Calculated properties

Calculations on ordered AlSe0.75S0.25 in P3m1, no. 156 (lattice parameters set to Ga4Se3S values) with PBE+D3(BJ) yield an average distance from each atom to its closest neighbor of 2.432 angstrom and a ⟨d⟩ from the Al site to its 4 NNs of 2.463 angstrom.
Calculations on TlZnFeCr in P4mm, no. 99 with SevenNet-0 (machine-learned potential) (remark: not the ground state) yield a G_VRH of 15.81 GPa, an isotropic Young's modulus in the Voigt–Reuss–Hill (VRH) scheme of 45.02 GPa, a single-crystal elastic constant C11 of 116.0 GPa, a single-crystal elastic constant C12 of 110.8 GPa, a single-crystal elastic constant C13 of 81.39 GPa and a single-crystal elastic constant C33 of 111.0 GPa.
With DFT-r2SCAN, we obtain for VMoTa2C4 in R-3m, no. 166 (biaxially strained by +1.5% in the (0001) plane) a density of states N(E) averaged over approximately EF ± 0.2 eV of 0.336 states/eV per atom.
Calculations on GaInSeTe in P-6m2, no. 187 with PBE+D3(BJ) yield a formation enthalpy of -0.4 eV per atom.
With DFT-r2SCAN, we obtain for half-Heusler MnNiSb in F-43m a net magnetization of 1.4 μ_B/atom. When it is measured, the saturation moment per atom is 1.33 μB (C1_b half-Heusler).
With DFT-PBE, we obtain for ordered Sc0.5In0.5N in R-3m, no. 166 (under uniaxial strain of +1.2% in the [1-100] direction) a static εr of 52.
With WC, we obtain for Hg2SrNa in Fm-3m, no. 225 a density of states N(E) averaged over approximately EF ± 0.2 eV of 0.854 states/eV per atom and an average band velocity magnitude at EF of 5.499 10⁵ m/s.
With DFT (LDA), we obtain for NaKSe in P4/nmm, no. 129 a lowest Γ-point phonon frequency excluding acoustic modes (imaginary reported as negative) of 86.69 cm-1.
With MACE-MPA-0 (machine-learned potential), we obtain for SnTiPb2O6 in Fm-3m, no. 225 (under uniaxial strain of +2% in the [110] direction) an elastic strain energy of 0.962 meV per atom and a uniaxial tensile stress (negative in compression) of 2.275 GPa.
Calculations on MoV2TaCN3 in P3m1, no. 156 (biaxially strained by +2.4% in the (0001) plane) with DFT-r2SCAN yield an atomic volume of 10 Å³/atom.
Calculations on TiWO5 in I4mm (at 5 GPa) with DFT-PBEsol yield an atomic volume of 17 Å³/atom.
With DFT (LDA), we obtain for AlGa2ScIn2N6 in Cm, no. 8 (under uniaxial strain of -0.5% in the [001] direction) an electron band mass of 0.20 m_0.
With r2SCAN+rVV10, we obtain for Ga3B5N6P2 in P3m1 an atomic volume of 13 Å³/atom.
Calculations on a 2D sheet of ordered Sn0.25Ge0.75Se with rSCAN (remark: doubtful: it relaxed to a cell whose proportions differ from the given one's by over 8%) yield a directionally averaged hole effective mass (harmonic mean) of 0.318 m_0.
With revTPSS, we obtain for Ti2SiGe3 in C2221 (remark: doubtful: it includes the strain energy of another functional's geometry) a formation enthalpy of -0.6 eV per atom.
Calculations on GeSi2O6 in C2, no. 5 with HSE03 yield a calculated lowest direct bandgap of 6.393 eV.
Calculations on Ge2SbAsTe5 in P3m1, no. 156 with rev-vdW-DF2 yield a lattice parameter a of 4.213 angstrom, a c of 16.85 angstrom, a mass density of 6.282 g cm⁻³ and an average distance from each atom to its closest neighbor of 2.959 angstrom.
Calculations on La2PbZrO6 in R-3 with r2SCAN+rVV10 yield an atomic volume of 16 Å³/atom.
With PET-OMat-S (machine-learned potential), we obtain for In8N7As in Fmm2, no. 42 an atomic volume of 17 Å³/atom.
With DFT-PBEsol, we obtain for RuTiSr2O6 in P4/mmm, no. 123 (lattice parameters set to Sr2HfRuO6 values) a density of states N(E) averaged over approximately EF ± 0.2 eV of 0.440 states/eV per atom, a spin polarization ratio near the Fermi energy of 2.81 % and a largest local magnetic moment (spin contribution) of 0.644 μB.
With DFT-PBE, we obtain for W2CuCdO8 in P2, no. 3 (remark: doubtful) a density of states N(E) averaged over approximately EF ± 0.4 eV of 0.202 states/eV per atom and a largest local magnetic moment (spin contribution) of 0.607 μB.
Calculations on SnTiSr2O6 in I4/m, no. 87 ((100) plane strained biaxially by -4.5%, remaining dimensions unchanged) with DFT-PBEsol yield an average distance from each atom to its closest neighbor of 2.019 angstrom, a shortest Sn–neighbor distance in the first coordination shell of 1.965 angstrom and a longest Sn–X distance (X = first-shell neighbor) of 2.013 angstrom.
Calculations on NiCoCu2 in I-4m2, no. 119 with DFT-PBEsol yield a density of states N(E) averaged over approximately EF ± 0.2 eV of 1.244 states/eV per atom, an average band velocity magnitude at EF of 2.131 10⁵ m/s, a spin polarization ratio near the Fermi energy of -72.23 %, a largest local magnetic moment (spin contribution) of 1.522 μB, a polarization-averaged intraband plasma energy of 5.818 eV and a ħω_p,ab of 5.843 eV.
With PBE+U, we obtain for Mn6EuGe5Si in Cmcm, no. 63 an atomic volume of 15 Å³/atom.
With rev-vdW-DF2, we obtain for In4Se3 in R-3m, no. 166 a mass density of 6.209 g cm⁻³, an average distance from each atom to its closest neighbor of 2.902 angstrom, a lattice parameter a of 4.138 angstrom, a c of 37.67 angstrom and a ⟨d⟩ from the In site to its 6 NNs of 3.016 angstrom.
Calculations on WSSe in Cm, no. 8 (biaxially strained by +0.8% in the (100) plane) with PBE+D3(BJ) yield a directionally averaged hole effective mass (harmonic mean) of 0.713 m_0, an elastic strain energy of 1.829 meV per atom and an average of the two in-plane principal stresses (tension taken as positive) of 2.046 GPa.
With DFT-PBE, we obtain for TaWS2Se2 in P-6m2, no. 187 a density of states N(E) averaged over approximately EF ± 0.2 eV of 0.449 states/eV per atom.
With DFT-PBE, we obtain for TiSi2O6 in C2, no. 5 (lattice parameters set to SnSi2O6 values) an average distance from each atom to its closest neighbor of 1.650 angstrom and a ⟨d⟩ from the Ti site to its 4 NNs of 1.815 angstrom.
Calculations on R8 Ge (biaxially strained by +2.4% in the (0001) plane) with MACE-MPA-0 (machine-learned potential) yield an atomic volume of 22 Å³/atom. Measurements on unstrained Ge (Fd-3m) find a volume of 22.64 Å³/atom (298 K, diffraction).
Calculations on LiF (under uniaxial strain of -0.5% in the [001] direction) with GW (G0W0 from PBE) yield a calculated lowest direct bandgap of 13.31 eV. When unstrained LiF (NaCl structure, Fm-3m) is measured, the band gap is 13.6 eV.
With DFT-PBEsol, we obtain for Mo3Re7 in P3m1 (at 10 GPa) a lattice parameter a of 2.729 angstrom, a c of 22.44 angstrom, a mass density of 18.27 g cm⁻³, an average distance from each atom to its closest neighbor of 2.699 angstrom, a shortest Mo–neighbor distance in the first coordination shell of 2.729 angstrom and a longest Mo–X distance (X = first-shell neighbor) of 2.851 angstrom.
With DFT-r2SCAN, we obtain for ordered GaP0.5Sb0.5 in P4/mmm, no. 123 a density of states N(E) averaged over approximately EF ± 0.2 eV of 0.503 states/eV per atom.